Computed values

Q: What does DD-RSH-CAM give for a neutral vacancy on the S sublattice (site 1 of 4) in ordered In₀.₂₅Ga₀.₇₅S (R3m, rhombohedral) (32 atoms per supercell)?
A: The calculated largest energy gap near the Fermi level is 1.283 eV and the calculated energy of the lowest unoccupied state relative to the highest occupied state is 1.283 eV.

Q: What does PBEsol+D3(BJ) give for B substituting for Si (site 2 of 2) in Ge4Si (Cm) (1 in 6)?
A: The calculated largest energy gap near the Fermi level is 0.387 eV and the calculated energy of the lowest unoccupied state relative to the highest occupied state is 0.000 eV.
Experiment gives undoped Ge0.8Si0.2 (diamond, random alloy, Fd-3m) a band gap of 0.85 eV (300 K).

Task: estimate the HSE result for Ba4IrO6 (R-3c).
Answer: calculated largest energy gap near the Fermi level 1.459 eV and highest spin moment of any atom 0.692 μB

Q: What does HSE give for a Sb dopant on a Te site (next to 1 Ga and 2 In) in a sheet of In₂Ga₄Te₃S₃ (11.1% Sb doping)?
A: The calculated largest energy gap near the Fermi level is 1.324 eV and the calculated energy of the lowest unoccupied state relative to the highest occupied state is 0.000 eV.

Task: estimate the r²SCAN result for a neutral Sb-on-As antisite (site 2 of 3) in Al₆As₅Sb (R3, rhombohedral) (48 atoms per supercell).
Answer: calculated largest energy gap near the Fermi level 1.821 eV and calculated energy of the lowest unoccupied state relative to the highest occupied state 1.821 eV

Task: estimate the HSE result for the neutral C self-interstitial in AcCN₂F (P2₁/m, monoclinic) (40 atoms per supercell).
Answer: calculated largest energy gap near the Fermi level 1.871 eV, calculated energy of the lowest unoccupied state relative to the highest occupied state 1.871 eV, net spin magnetisation per cell 2 μB and highest spin moment of any atom 0.298 μB

Q: What does BEEF-vdW give for a neutral Zn-on-Ga antisite in ZnGaNO (Pmc2₁, orthorhombic) (32 atoms per supercell)?
A: The calculated largest energy gap near the Fermi level is 1.263 eV and the calculated energy of the lowest unoccupied state relative to the highest occupied state is 0.000 eV.

Q: What does TPSSh give for a neutral Al vacancy in InGaAlP3 (Cc) (36-atom cell)?
A: The calculated largest energy gap near the Fermi level is 0.452 eV, the calculated energy of the lowest unoccupied state relative to the highest occupied state is 0.000 eV, the net spin magnetisation per cell is 1 μB and the highest spin moment of any atom is 0.208 μB.

Q: What does r2SCAN+D3(BJ)-ATM give for Bi substituting for Cu in chalcopyrite CuBSe2 (I-42d) (1 in 10)?
A: The calculated largest energy gap near the Fermi level is 0.897 eV and the calculated energy of the lowest unoccupied state relative to the highest occupied state is 0.327 eV.

Task: estimate the DD-RSH-CAM result for an Ag dopant on a Cu site in CuAsO₄ (I4̄, tetragonal) (1 in every 4 substituted) (remark: doubtful).
Answer: calculated largest energy gap near the Fermi level 3.564 eV

Task: estimate the r2SCAN+rVV10 result for hexagonal diamond Si (P6₃/mmc, hexagonal).
Answer: calculated largest energy gap near the Fermi level 0.558 eV and calculated energy of the lowest unoccupied state relative to the highest occupied state 0.558 eV
As measured, Si (P63/mmc) has a band gap of 1.2 eV (4-layer polytype, optical transmission).

Task: estimate the r²SCAN result for a neutral Y-on-Os antisite in Ra2YOsO6 (I4/mmm) (40-atom cell) (remark: not the ground state).
Answer: calculated largest energy gap near the Fermi level 0.527 eV and calculated energy of the lowest unoccupied state relative to the highest occupied state 0.000 eV

Q: What does HSE give for Ga₆Al₉AsP₁₁Sb₃ (C2, monoclinic)?
A: The calculated largest energy gap near the Fermi level is 1.421 eV and the calculated energy of the lowest unoccupied state relative to the highest occupied state is 1.421 eV.

Task: estimate the TASK result for a Ge dopant on a Ga site in Ga₂Al₄AsSb₅ (Pmm2, orthorhombic) (1 in every 8 substituted).
Answer: calculated largest energy gap near the Fermi level 0.888 eV and calculated energy of the lowest unoccupied state relative to the highest occupied state 0.000 eV

Q: What does HSE give for a Mg dopant on a Bi site (site 1 of 2) in rhombohedral BaBiO₃ (R3̄, rhombohedral) (12.5% Mg doping)?
A: The calculated largest energy gap near the Fermi level is 0.232 eV and the calculated energy of the lowest unoccupied state relative to the highest occupied state is 0.000 eV.

Q: What does HSE give for Ga substituting for Tl in Cs2AgTlF6 (Fm-3m) (1 in 4) (remark: doubtful)?
A: The calculated largest energy gap near the Fermi level is 2.306 eV.

Q: What does HSE give for a neutral O interstitial defect in In₂Ga₃Al₃Sb₈ (P1, triclinic) (32 atoms per supercell)?
A: The calculated largest energy gap near the Fermi level is 0.790 eV and the calculated energy of the lowest unoccupied state relative to the highest occupied state is 0.790 eV.

Task: estimate the r²SCAN result for a Bi dopant on an Y site in beta-Y₂Si₂O₇ (1 in every 6 substituted).
Answer: calculated largest energy gap near the Fermi level 4.493 eV and calculated energy of the lowest unoccupied state relative to the highest occupied state 4.493 eV

Task: estimate the HSE result for a neutral vacancy on the P sublattice (site 3 of 4) in ordered In₀.₁₂₅Ga₀.₈₇₅P (Amm2, orthorhombic) (32 atoms per supercell).
Answer: calculated largest energy gap near the Fermi level 0.743 eV and calculated energy of the lowest unoccupied state relative to the highest occupied state 0.000 eV

Task: estimate the HSE12s result for CuBC4N4 (P-43m).
Answer: calculated largest energy gap near the Fermi level 5.206 eV and calculated energy of the lowest unoccupied state relative to the highest occupied state 5.206 eV

Task: estimate the GGA-PBEsol result for a neutral vacancy on the O sublattice (site 4 of 4) in HfTiSi₂O₈ (P3, trigonal) (36 atoms per supercell).
Answer: calculated largest energy gap near the Fermi level 2.598 eV and calculated energy of the lowest unoccupied state relative to the highest occupied state 2.598 eV

Q: What does HSE give for a Cs dopant on a Rb site in RbKAuSb (P2₁/m, monoclinic) (1 in every 8 substituted)?
A: The calculated largest energy gap near the Fermi level is 1.426 eV and the calculated energy of the lowest unoccupied state relative to the highest occupied state is 1.426 eV.

Task: estimate the HSE result for a Hf dopant on a Mg site in wurtzite MgSe (1 in every 24 substituted).
Answer: calculated largest energy gap near the Fermi level 3.360 eV, calculated energy of the lowest unoccupied state relative to the highest occupied state 0.218 eV, net spin magnetisation per cell 2 μB and highest spin moment of any atom 1.190 μB
In experiments on undoped MgSe (zincblende, F-43m), the band gap is 4.0 eV.

Q: What does SCAN0 give for a neutral vacancy on the Pb sublattice (site 1 of 4) in Pb₄SnSe₂Te₃ (Cm, monoclinic) (30 atoms per supercell) (remark: doubtful)?
A: The calculated largest energy gap near the Fermi level is 1.151 eV.